First-principles data

crystal & symmetry & case & measured & theory & remark & result \\
\hline
AlCo$_{2}$W & P4/mmm, tetragonal & - & - & LDA (VWN) & - & near-Fermi-level density of states (DOS, window half-width ≈ 0.2 eV) 0.473 states/eV per atom; average band velocity magnitude at E$_{F}$ 3.808 10⁵ m/s \\
VW & Pm$\bar{3}$m, cubic & - & - & SCAN & - & volume per atom 14.2 Å³ per atom \\
NbO$_{4}$Y & C2/m, monoclinic & - & - & LDA & - & electron effective mass 1.18 m_0 \\
AsNO & Cc, monoclinic & on the lattice of PNO & - & HSE06 & - & avg. NN distance r$_{NN}$ 1.714 Å; mean bond length between the As site and its 4 nearest neighbours 1.723 Å \\
GeSb$_{2}$TeTl$_{4}$ & I$\bar{4}$2m, tetragonal & - & - & r²SCAN & - & volume per atom 36.4 Å³ per atom \\
CNbV$_{2}$ & Cmcm, orthorhombic & - & - & PBEsol & - & lowest ω$_{opt}$(Γ) (< 0 if imaginary) 176.5 cm^-1 \\
chalcostibite CuS$_{2}$Sb & - & -1.5% biaxial strain in the (001) plane & unstrained CuS2Sb (Pnma): volume 20.69 Å³/atom (diffraction) & PET-MAD-S 1.6 (machine-learned potential) & - & volume per atom 20.6 Å³ per atom \\
CsF$_{2}$ & I4/mmm, tetragonal & +5.4% shear strain between [110] and [001] & - & r²SCAN & - & avg. NN distance r$_{NN}$ 2.233 Å; minimum first-shell distance around Cs 2.634 Å; distance from Cs to its farthest first-shell neighbor 2.634 Å \\
CuF$_{6}$Pt & R$\bar{3}$, rhombohedral & +2% uniaxial strain along [0001] & - & rVV10 & - & magnetic moment 0.12 Bohr magnetons per atom \\
O$_{4}$Sc$_{2}$Sr & Cmcm, orthorhombic & - & - & PET-OMAD-S+D3(BJ) (machine-learned potential) & - & volume per atom 12.1 Å³ per atom \\
EuPtAgGe2 & I-4m2 & - & - & HSE06 & not the ground state; without LO-TO splitting & highest-frequency Γ mode without LO–TO splitting 219 cm^-1 \\
Co$_{2}$NiTi & P4/mmm, tetragonal & - & - & LDA & - & near-Fermi-level density of states (DOS, window half-width ≈ 0.2 eV) 0.975 states/eV per atom; average band velocity magnitude at E$_{F}$ 2.346 10⁵ m/s; spin polarisation near the Fermi level -51.10 %; largest single-site spin moment (m$_{max}$) 0.854 μB \\
CdGaSbTe & R3m, rhombohedral & - & - & MVS & - & electron effective mass 0.10 m_0 \\
AlO$_{3}$Ti & R$\bar{3}$, rhombohedral & +1% biaxial strain in the (0001) plane, other dimensions held & - & PBEsol & - & near-Fermi-level density of states (DOS, window half-width ≈ 0.2 eV) 0.400 states/eV per atom; spin polarisation near the Fermi level 98.52 %; largest single-site spin moment (m$_{max}$) 0.704 μB; strain energy 3.228 meV per atom; average in-plane stress (tensile positive) 5.266 GPa \\
Cu$_{2}$GeSeTe$_{2}$ & Cmc2$_{1}$, orthorhombic & - & - & r²SCAN+rVV10 & - & near-Fermi-level density of states (DOS, window half-width ≈ 0.4 eV) 0.221 states/eV per atom \\
ordered Zn$_{0.8}$Cd$_{0.2}$S & I$\bar{4}$m2, tetragonal & - & - & PET-OMAD-S (machine-learned potential) & - & lowest ω$_{opt}$(Γ) (< 0 if imaginary) 51.50 cm^-1; direction-averaged lattice contribution to the thermal conductivity at 300 K 15.08 W/m-K; lattice contribution to the thermal conductivity normal to the c axis at 300 K 17.26 W/m-K; mean phonon thermal conductivity κ$_{ph}$ at 300 K, excluding phonon-isotope scattering 16.12 W/m-K \\
ZnTe & F-43m & +0.8% uniaxial strain along [111] & unstrained ZnTe (F-43m): band gap 2.26 eV (298 K) & HSE06 & - & calculated band gap E$_{g}$ 2.20 eV \\
PtTe3 & P4/mmm & - & - & r²SCAN & doubtful & average band velocity magnitude at E$_{F}$ 9.841 10⁵ m/s \\
ZrSn2S3Se3 & P3m1 & - & - & rVV10 & without LO-TO splitting & highest-frequency Γ mode without LO–TO splitting 314 cm^-1 \\
BaPb$_{3}$Pt & I4mm, tetragonal & - & - & PBEsol & doubtful & near-Fermi-level density of states (DOS, window half-width ≈ 0.2 eV) 0.360 states/eV per atom \\
Y5GaN6 & P2/m & - & - & HSE06 & - & electron effective mass 0.27 m_0 \\
LaPrPt$_{10}$ & Immm, orthorhombic & - & - & PET-OMat-S (machine-learned potential) & - & G$_{VRH}$ 77.11 GPa; Hill-averaged Young's modulus 201.8 GPa; highest phonon frequency at q = 0 for the cell used in the calculation 214.4 cm^-1; E$_{mix}$ (ref. PrPt$_{5}$ and LaPt$_{5}$, both P6/mmm) 0.029 meV per atom; Poisson's ratio ν$_{H}$ in the Hill approximation 0.308; v$_{L}$ (polycrystal) 4.129 km s⁻¹ \\
ordered SnS$_{0.5}$Te$_{1.5}$ & Cm, monoclinic & - & - & r²SCAN+D3(BJ) & without LO-TO splitting & highest-frequency Γ mode without LO–TO splitting 341 cm^-1 \\
ordered RhAsSe$_{0.75}$S$_{0.25}$ & R3, rhombohedral & - & - & DD-r²SCANH & - & calculated band gap E$_{g}$ 1.40 eV \\
Al$_{2}$Se$_{5}$ & I4/m, tetragonal & -0.5% biaxial strain in the (001) plane & - & PBEsol & - & static dielectric constant κ 19.7 \\
LiBaAlSb2 & I-4m2 & - & - & PET-OMat-S (machine-learned potential) & - & volume per atom 28.5 Å³ per atom \\
InS$_{3}$Si & P$\bar{3}$1m, trigonal & - & - & LDA & - & elastic stiffness constant C$_{13}$ 10.32 GPa; elastic stiffness constant C$_{33}$ 32.40 GPa; elastic stiffness constant C$_{44}$ 6.88 GPa; Poisson's ratio ν$_{H}$ in the Hill approximation 0.270 \\
geikielite (MgO$_{3}$Ti) & - & +3% biaxial strain in the (11-20) plane, other dimensions held & unstrained MgO3Ti (geikielite, R-3): band gap 3.7 eV & r²SCAN & - & calculated band gap E$_{g}$ 3.88 eV \\
BrI$_{2}$La & P2$_{1}$/m, monoclinic & - & - & PBEsol & - & hole effective mass (harmonic mean over directions) 0.643 m_0; G$_{VRH}$ 14.38 GPa; Hill-averaged Young's modulus 36.66 GPa; Poisson's ratio ν$_{H}$ in the Hill approximation 0.275; v$_{L}$ (polycrystal) 2.876 km s⁻¹ \\
BiBr$_{3}$Cl$_{3}$Li$_{2}$Rb & P1, triclinic & - & - & HISS & - & calculated minimum direct energy gap 4.865 eV \\
ordered Ta$_{0.75}$Nb$_{0.25}$ & Fm$\bar{3}$m, cubic & - & - & r²SCAN & - & volume per atom 18.0 Å³ per atom \\
W & Pm-3n & -0.75% biaxial strain in the (001) plane & unstrained W (Pm-3n): volume 16.42 Å³/atom (diffraction) & PET-OMat-S (machine-learned potential) & - & volume per atom 16.2 Å³ per atom \\